DFT results

W2SSe3 [Pmn21], -1.5% biaxial strain in the (001) plane / PBE+D3(BJ) / directionally averaged hole effective mass (harmonic mean) 0.877 m_e / total energy per atom referenced to zero strain 7.085 meV per atom / average in-plane stress (tensile positive) -3.940 GPa
α-GeS [Pnma] / PBEsol / atomic volume 19.6 Å^3/atom; vs measured: volume = 20.54 Å³/atom (diffraction)
GaAlP2 [Cm], +2.4% uniaxial strain along [010] / mBJ / directionally averaged hole effective mass (harmonic mean) 0.434 m_e
In2NAs [P-4m2] / PET-OMAD-S (machine-learned potential) / atomic volume 21.2 Å^3/atom
ZrSi2N4 [R3m], +3.6% biaxial strain in the (0001) plane / PBEsol (remark: doubtful) / calculated E_g 2.20 eV
Pt2NiCu3 [Cm], -2% biaxial strain in the (001) plane / EAM (force field) / atomic volume 11.8 Å^3/atom
La2ScAlO6 [R-3] / rSCAN / calculated E_g 5.19 eV
beta-Co / PBEsol (remark: doubtful) / C12 192.9 GPa / Hill-averaged Poisson ratio 0.293 / polycrystalline longitudinal sound velocity 6.424 km s⁻¹; vs measured: C12 = 160 GPa (298 K), Poisson's ratio = 0.337 (β (fcc), 298 K); Co (P63/mmc): longitudinal speed of sound = 5.88 km/s (293 K)
NdIr3B2 [P6/mmm] / PBEsol / magnetic moment 0.56 Bohr magnetons per atom
SiC2 [P-3m1] / r2SCAN / calculated minimum vertical band gap 2.414 eV
InGaN2 [P3m1], -0.75% uniaxial strain along [1-100] / PBEsol (remark: doubtful: the gap is so narrow that the bands may be inverted) / average electron effective mass 0.05 m_e
In3GaTe2Se2 [P3m1] / rev-vdW-DF2 / formation energy from the elements -0.35 eV/atom
CoAg [R-3m], at 9 GPa / PBE / cell length a 2.668 Å / lattice parameter c 13.33 Å / D_calc 10.11 g/cc / average nearest-neighbour interatomic distance 2.668 Å / shortest bond length from Ag to its first coordination sphere 2.668 Å / maximum distance from Ag to its first-shell neighbors 2.704 Å
BaTiPCl [R3m], on the lattice of BaHfPCl / PBEsol / mean magnitude of the group velocity on the Fermi surface 1.332 10⁵ m/s
Pb2TiSnO6 [Pmm2] / SevenNet-l3i5 (machine-learned potential) / wavenumber of the lowest-lying optical phonon at the Brillouin zone centre (negative if imaginary) -64.93 cm⁻¹
Ce3HfO8 [P4/mmm], at 3 GPa / PBE / atomic volume 12.7 Å^3/atom
ZrO2 [Pca21], -1.5% uniaxial strain along [010] / PBE / atomic volume 11.5 Å^3/atom; vs measured: unstrained ZrO2 (Pca21): volume = 11.28 Å³/atom (diffraction)
w-BN, +2% biaxial strain in the (11-20) plane, other dimensions held / PBEsol / low-frequency dielectric constant 7.1; vs measured: unstrained BN (phase not stated): static permittivity = 7.1 (298 K, from infrared measurement)
Ru2Mo [C2/c] / PBE / calculated E_g 0.00 eV
SiGe [R-3m], -2% uniaxial strain along [11-20] / GFN1-xTB (tight binding) / total energy per atom referenced to zero strain 3.195 meV per atom / stress along the uniaxial loading direction (positive for tension) -2.183 GPa
t-Te, +2.4% uniaxial strain along [1-100] / PBE / atomic volume 35.5 Å^3/atom; vs measured: unstrained Te (P3121): volume = 33.99 Å³/atom (diffraction)
Hf2WMoN4 [C2/m], +1.2% uniaxial strain along [010] / PBEsol / atomic volume 10.7 Å^3/atom
TiVO4 [P-421m], +0.5% biaxial strain in the (001) plane / PBEsol / magnetic moment 0.17 Bohr magnetons per atom
HfV3O8 [Pmmm], on the lattice of TiV3O8 / r2SCAN / magnetic moment 0.25 Bohr magnetons per atom